* intermetallic Ti₃VRu₈Ni₄ in I4/mmm: vdW-DF2 (remark: doubtful: it includes the strain energy of another functional's geometry) energy relative to the composition-weighted average of VRu₂Ni and TiRu₂Ni in their P4/mmm forms -1.311 meV/atom
* intermetallic Ru₅Ni₃ in P6̄m2, substitutional Ag impurity at the Ru site (site 2 of 3), Ag doping level: 5%: DFT-r2SCAN unit-cell edge length a 2.664 Å, unit cell dimension c 16.46 Å, average distance from the impurity site to the 12 nearest atoms 2.663 Å, change in average atomic volume 0.768 %
* CeOs2Si2 in I4/mmm, (100) surface, 4.2 Å film: DFT-r2SCAN mean distance to the closest neighbouring atom 2.457 Å, distance between the top and bottom atomic planes of the slab 2.897 Å, minimum atomic pair distance r_min 2.429 Å
* calcium metagermanate perovskite in Pnma, substitutional Pb impurity at the Ge site, substitution level 1/8: DFT-PBEsol substitution energy 3.54 eV
* Ge₂Te₃ in R3̄m, (112̄0) surface, 4.1 Å slab: DFT (LDA) (remark: doubtful: it includes the strain energy of another functional's geometry) specific surface energy 0.42 J m-2
* intermetallic AgRh₃Ni₃Pt₂ in Cm: DFT-PBEsol density of states within about 0.4 eV of the Fermi energy 1.564 states/eV per atom, spin polarisation in the vicinity of the Fermi level -16.13 %, maximum atom-resolved spin moment 0.626 μ_B, energy relative to the composition-weighted average of AgRh₃Pt₅ and AgRh₃Ni₅ in their Fmm2 forms -14.90 meV/atom
* ordered HfS₁.₅Te₀.₅ in Pm, two-dimensional (2D) nanosheet, number of layers: 2: DFT (LDA) density of states within about 0.2 eV of the Fermi energy 0.110 states/eV per atom
* Hf3Co2Ni2Si5 in Pmm2: DFT-PBEsol density of states within about 0.4 eV of the Fermi energy 0.587 states/eV per atom
* Ag3In in Pmmn, (001) surface, 15.3 Å film: DFT-r2SCAN density of states within about 0.2 eV of the Fermi energy 0.262 states/eV per atom
* orthorhombic lanthanum orthotantalate, substitutional Pd impurity at the Ta site, Pd doping level: 12.5%: SOGGA (remark: doubtful: the cells may be in different spin or electronic states, so their differences needn't come from the stated change) maximum atom-resolved spin moment 0.427 μ_B
* MnSrTeO₆ in P312: r2SCAN+rVV10 maximum atom-resolved spin moment 2.629 μ_B
* Al₂SiS in I4̄2d, (110) surface, 3.9 Å slab: r2SCAN+D4 ionization energy 5.42 eV
* Sc2Pd3Au4 in C2/m, (001) surface, 8.0 Å film: MGGAC density of states within about 0.2 eV of the Fermi energy 0.404 states/eV per atom
* Fe₄CoSi (iron cobalt silicide) in P4/mmm, (101) surface, 10.6 Å slab: DFT-r2SCAN mean distance to the closest neighbouring atom 2.409 Å, distance between the top and bottom atomic planes of the slab 9.900 Å, minimum atomic pair distance r_min 2.371 Å
* Al3B2N5 in R3m, neutral N vacancy (site 2 of 5), 40-atom cell, from the pure elements: PET-OMat-S (machine-learned potential) E_f 3.58 eV
* intermetallic TaPt₂Ni in Pmmn, (100) surface, 8.8 Å slab: SG4 density of states within about 0.2 eV of the Fermi energy 0.629 states/eV per atom
* Ta₃PbS₆ (tantalum lead sulfide) in P6₃/mcm: SOGGA density of states within about 0.4 eV of the Fermi energy 0.307 states/eV per atom
* ordered Y₂CoIn₀.₅Ga₁.₅ in Cm: DFT-PBEsol formation energy -0.52 eV atom⁻¹
* Sc₃PdO (scandium palladium oxide), (100)-cut slab, with a thickness of about 9 Å, orientation given in the ordered crystal's own axes: DFT-HSE06 density of states within about 0.2 eV of the Fermi energy 0.544 states/eV per atom
* Sn₂SiGe₃ in P1, neutral Ge vacancy (site 2 of 6), 24-atom supercell, referenced to the pure elements: DFT-PBEsol (remark: doubtful) E_f 1.85 eV
* IrGe₄ (iridium germanide) in P3₁21, substitutional Sn impurity at the Ge site (site 2 of 3), substitution level 1/24: MACE-MPA-0 (machine-learned potential) substitution energy 0.16 eV
* intermetallic Ru₂Co₃ in C2/m, (100) surface, 3.6 Å slab: r2SCAN+rVV10 density of states within about 0.2 eV of the Fermi energy 1.003 states/eV per atom, spin polarisation in the vicinity of the Fermi level -41.43 %, maximum atom-resolved spin moment 2.114 μ_B
* intermetallic Ag₂Cu₃ in P4₂/m, neutral Ag vacancy, Ag-rich case, periodic cell with 30 atoms: DFT-PBEsol E_f 1.09 eV
* Mo₃NbSe₇Te in P1, substitutional W impurity at the Mo site (next to 5 Se and 1 Te), substitution level 1/6: mBEEF density of states within about 0.4 eV of the Fermi energy 0.375 states/eV per atom
* wurtzite-stannite copper zinc tin sulphide, substitutional Te impurity at the S site (site 1 of 3), substitution level 1/16: DFT (LDA) (remark: doubtful: it includes the strain energy of another functional's geometry) substitution energy 1.24 eV
* Mn₃P (manganese phosphide) in Cmcm, (001) surface, 6.9 Å slab: DFT-r2SCAN (remark: not the ground state) magnetic moment 2.74 μB per atom
* chalcopyrite zinc silicon diphosphide: HSEsol+SOC computed largest E_g near the Fermi energy 1.863 eV, computed occupied-unoccupied gap 1.863 eV [expt.: band gap = 2.07 eV (experimental pseudodirect gap quoted from Landolt-Börnstein)]
* Sn2GeSi2 in C2/m: DFT-PBEsol compression modulus 62 GPa
* A15 PdV₃ in Pm3̄n, substitutional Cd impurity at the vanadium site, substitution level 1/24: DFT-HSE06 substitution energy 0.90 eV
* Ti3Pt2NiSi3 in P3m1, (11-20) surface, 6.1 Å film: DFT-PBEsol specific surface energy 2.36 J m-2
* α-silver gallate, substitutional Sb impurity at the Ag site, substitution level 1/7: vdW-DF-cx (remark: doubtful) total spin moment m_s of the cell 0.399 μ_B, maximum atom-resolved spin moment 0.130 μ_B
* potassium astatide in Fm3̄m, neutral At vacancy, 32-atom simulation cell: DFT (LDA) (remark: doubtful: the moment doesn't fit the electron count, so bands are partly filled on this k-mesh) total spin moment m_s of the cell 0.750 μ_B, maximum atom-resolved spin moment 0.005 μ_B